Computed values

Crystal & Symmetry & System & Theory & Computed band gap [eV] & experiment \\
\hline
BaAl$_{2}$TiO$_{6}$ & #123 & at the lattice parameters of BaAl$_{2}$ZrO$_{6}$ & r²SCAN & 0.6 & - \\
RbPbBr$_{3}$ (rubidium lead tribromide) & #221 & at 2 GPa & r²SCAN & 1.6 & - \\
LaTiFe$_{4}$Si$_{4}$ & #12 & +3% [010] uniaxial strain & GGA-PBE & 0.0 & - \\
wurtzite CdTe & P63mc & - & PBE0@PBE & 2.2 & CdTe (P63mc): band gap 1.47 eV (film, UV-Vis absorption) \\